First-principles data

Crystal, Symmetry, System, Theory, Remark, WF [eV], measured
molybdenum (Mo), -, "(111)-oriented surface, 7.3 Å thick film", DFT-r2SCAN, -, 4.1, "work function = 4.55 eV (bcc, single crystal, (111) face)"
intermetallic RuNiAl2, "P4/mmm, tetragonal", "(110)-oriented surface, 10.5 Å thick film", DFT-r2SCAN, -, 4.9, -
beryllium (Be), "P63/mmc, hexagonal", "(11-20)-oriented surface, 13.6 Å thick film", DFT-PBEsol, -, 4.0, "Be (hcp, P63/mmc): work function = 4.98 eV"
PdNi3, Pmmn, "(100) surface, 4.1 Å film", DFT-PBEsol, -, 5.2, -
β-AlNi, -, "(110)-oriented surface, 10.2 Å thick film", DFT (LDA), -, 4.8, "work function = 4.81 eV (CsCl structure (B2), (110) face, photoemission low-energy cutoff)"
lanthanum nickel germanide LaNi2Ge2, "I4/mmm, tetragonal", "(100)-oriented surface, 4.2 Å thick film", DFT-PBEsol, -, 3.9, -
body-centered tetragonal indium, -, "(100)-oriented surface, 10.1 Å thick film", rev-vdW-DF2, -, 3.9, In (I4/mmm): work function = 4.12 eV
hafnium niobium nitride Hf2NbN3, "Immm, orthorhombic", "(001)-oriented surface, 14.2 Å thick film", DFT-PBEsol, -, 3.6, -
CdHgPCl, "R3m, rhombohedral", "2D sheet, 2L", DFT (LDA), "doubtful: the k-mesh, or the interpolation on it, may be too coarse", 4.8, -
BiCuSeO, "P4/nmm, tetragonal", "(100)-oriented surface, 5.9 Å thick film", DFT-PBEsol, -, 3.8, -
intermetallic PdAu, "R-3m, rhombohedral", "(10-10)-oriented surface, 6.5 Å thick film", revPBE, -, 5.0, -
Pt2GeSi, Pmn21, "(100) surface, 5.4 Å film", DFT-PBEsol, -, 4.8, -
intermetallic PdAu2, "Cmcm, orthorhombic", "(001)-oriented surface, 4.1 Å thick film", DFT-PBE, -, 5.3, -
intermetallic CoCu2, "I4/mmm, tetragonal", "(001)-oriented surface, 11.2 Å thick film", RPBE, -, 4.4, -
bct tin, "I4/mmm, tetragonal", "(101)-oriented surface, 11.0 Å thick film", PBE+SOC, -, 3.9, Sn (I41/amd): work function = 4.42 eV
CrNb2CN2, "Imm2, orthorhombic", "(010)-oriented surface, 4.3 Å thick film", DFT-r2SCAN, -, 3.4, -